First-principles data

* Sn2SiSe6 (space group No. 15): DFT-HSE06 calculated direct gap Eg^dir 2.12 eV
* TbMgPd(21-30) (space group No. 189): DFT-r2SCAN γ_surf 1.16 J/m^2
* Y3AlS6 (space group No. 36): DFT-r2SCAN bulk modulus K 70 GPa
* Cs2Te3 (space group Pnma): HSEsol cell volume per atom 43.3 Å³ per atom
* Rb3Nb(O2)4 (space group I-42m): r²SCANh static dielectric constant ε0 8.2
* Tl2PbO4 (space group No. 62): DFT-r2SCAN ΔHf -0.88 eV atom⁻¹
* Hf3Rh (space group No. 121): DFT-PBEsol cell volume per atom 19.4 Å³ per atom
* Ga2SiSe (space group No. 122): DFT-r2SCAN cell volume per atom 23.1 Å³ per atom
* Ge2Te3 (space group No. 12): r²SCAN+U+rVV10 crystallographic density Dx 4.97 g/cc, energy relative to competing phases 54 meV per atom
* L21 Ni2MnSn: r²SCAN, with independent particles film k at 193 nm 1.80, real part of the film's complex refractive index at 193 nm 1.94, thickness for OD 3 at 193 nm 59 nm
* HoFeCo (space group No. 74): r²SCAN, with independent particles film k at 365 nm 2.93, real part of the film's complex refractive index at 365 nm 2.35
* Mg2InN (space group No. 63): DFT-r2SCAN cell volume per atom 16.8 Å³ per atom
* KPd2Pb2 (space group No. 12): DFT-r2SCAN crystallographic density Dx 8.29 g/cc, energy relative to competing phases 23 meV per atom, E_coh per atom 3.25 eV atom⁻¹, DOS at the Fermi level 0.36 per eV per atom
* chalcopyrite-type ZnSnP2: strained cells' levels (r²SCAN, without spin-orbit coupling) hole deformation potential Ξh 1.8 eV
* Y3Pt4Ge6 (space group P21/m), (10-2) surface: DFT-r2SCAN γ_surf 1.22 J/m^2
* Y3AlC (space group Pm-3m): DFT-r2SCAN absolute ratio of negative- to positive-Grüneisen mode contributions to thermal expansion at 300 K, calculated with r²SCAN 0.00 %, mean linear thermal expansion coefficient at 300 K within the full quasi-harmonic approximation (r2SCAN) 7.7 ppm/K
* MgSn2O3 (space group No. 63): DFT-r2SCAN calculated VBM–CBM gap 1.26 eV
* AgZn2InTe4 (space group No. 121): DFT-r2SCAN effective electron mass mn* in the direction of lowest mass 0.10 m_0, heaviest principal electron mass 0.11 m_0, splitting between the lowest and next conduction bands at the conduction band minimum 1.36 eV, minimum CB to CB+1 separation ΔE_min around the CBM 1.26 eV, absolute CBM offset between spin channels 0.00 eV, effective hole mass mh* along the direction of smallest mass 0.48 m_0
* LiNiZn3 (space group Cmcm): r²SCAN, for the best-conducting or the mean polarisation energy ħω_pl of the lowest plasma resonance (highest-conductivity or mean polarisation) 13.17 eV
* Ba3Lu4O9 (space group R3): r²SCAN0 calculated direct gap Eg^dir 6.12 eV, crystallographic density Dx 8.12 g/cc, energy relative to competing phases -7 meV per atom [experimental value: band gap 5.64 eV (powder, diffuse reflectance)]
* La2Mg2Al15 (space group No. 166): DFT-r2SCAN r2SCAN resistivity of a square wire of width 8 nm at 300 K, including any spin-orbit correction 27.3 uOhm cm, Drude relaxation time at 300 K (r2SCAN, with any spin-orbit correction) 8.4 fs, phonon-limited resistivity at 77 K from the Ziman formula (r2SCAN, including any spin-orbit correction) 3.25 uOhm cm, plasma frequency ωp (r²SCAN, with any spin-orbit correction) 4.98 eV, relative increase in electron-phonon resistivity with temperature at 300 K in r²SCAN (spin-orbit correction included, if any) 0.377 % per K, resistivity anisotropy ρ_max/ρ_min (r2SCAN, with any spin-orbit correction) 1.69
* Zr3O2 (space group No. 167): r²SCAN, from the optical spectrum intraband plasma frequency 1.63 eV
* CuBe2GaSe4 (space group No. 121): DFT-r2SCAN lattice contribution to the thermal conductivity along a at 300 K (Boltzmann transport, r2SCAN functional) 17.75 W/(m K), lattice thermal cond. κ_latt ∥ b (T = 300 K, r2SCAN, Boltzmann eq.) 17.75 W/(m K), r2SCAN BTE lattice thermal conductivity along c at 300 K 15.29 W/(m K), mean free path above which phonons carry half of the heat at 300 K (Boltzmann transport, r²SCAN) 176.3 nm, isotopically pure average lattice thermal conductivity at 300 K (r2SCAN, BTE) 17.65 W/(m K), 4-phonon to total scattering rate ratio for heat-carrying modes (phonon BTE, r2SCAN, 300 K) 9.1 %
* As2S5 (space group No. 43): DFT-HSE06 cell volume per atom 32.7 Å³ per atom